At the HSE06 level, intermetallic AuPdSn (space group F-43m) (using the AuInSn cell parameters) shows a density of states N(E) averaged over approximately EF ± 0.2 eV of 0.419 states/eV per atom and a mean Fermi speed of 10.24 10⁵ m/s.

According to HSE06, Nb2CN (space group I41/amd) has a mean atomic volume of 11 Å^3/atom.

At the HLE17 level, rubidium palladium oxide (Rb2PdO2) (space group Cmc21) shows an orientationally averaged effective hole mass (harmonic average) of 2.724 m0.

When unstrained Al2ZnO4 (Fd-3m) is measured, the volume is 9.46 Å³/atom (diffraction). At the PBEsol level, Al2ZnO4 spinel (space group Fd-3m) (-1.5% [110] uniaxial strain) shows a mean atomic volume of 9 Å^3/atom.

At the r2SCAN+rVV10+SOC level, magnesium yttrium telluride (MgY2Te4) (space group R-3m) shows a mean atomic volume of 32 Å^3/atom.

According to r²SCAN, intermetallic Y4RuNi3 (space group P4/mmm) has a ρph(300 K) in the ab plane of 12.83 μΩ-cm, a phonon-limited resistivity along the c axis at 300 K of 8.222 μΩ-cm, an electron-phonon coupling strength λ of 0.200 and an electron mean free path λ (300 K) of 12.31 nm.

According to r²SCAN, copper gallium selenide (CuGaSe2) (space group P3m1) has a density of states N(E) averaged over approximately EF ± 0.2 eV of 0.132 states/eV per atom.

In experiments on AlFe2V (Fm-3m), a = 5.76 Å. According to r²SCAN, Heusler AlFe2V has a lattice parameter a of 5.658 angstrom, a D_calc of 6.955 g/cc and a mean distance to the closest neighbouring atom of 2.450 angstrom.

At the r²SCAN level, scandium copper gold carbide (Sc2CuAuC) (space group P4/mmm) (external pressure of 4 GPa) (remark: without LO-TO splitting) shows a maximum zone-center phonon frequency (no LO-TO splitting) of 736 cm⁻¹.

At the PBEsol level, intermetallic SrMg2Cu2 (space group I4/mmm) shows a mean atomic volume of 21 Å^3/atom.

According to r²SCAN, cesium cadmium hydride (Cs2CdH4) (space group I4/mmm) (remark: doubtful) has an orientationally averaged effective hole mass (harmonic average) of 1.838 m0.

At the PET-OMAD-S (machine-learned potential) level, ordered Mg0.25Cd0.75Te0.75Se0.25 (space group R3m) shows a K0 of 40 GPa.

According to HISS, intermetallic Ba4MgIn (space group P4/mmm) has a calculated electronic band gap of 0.0 eV.

At the r²SCAN level, BiSbIn2O6 (space group Pmn21) (remark: without LO-TO splitting) shows a maximum zone-center phonon frequency (no LO-TO splitting) of 571 cm⁻¹.

According to PBEsol, CaBaPI (space group R3m) has a K0 of 32 GPa.

At the MACE-MPA-0 (machine-learned potential) level, lanthanum aluminum silicide (LaAlSi) (space group P-6m2) (using the LaAlGe cell parameters) shows a wavenumber of the lowest-lying optical phonon at the Brillouin zone centre (negative if imaginary) of 107.0 cm⁻¹.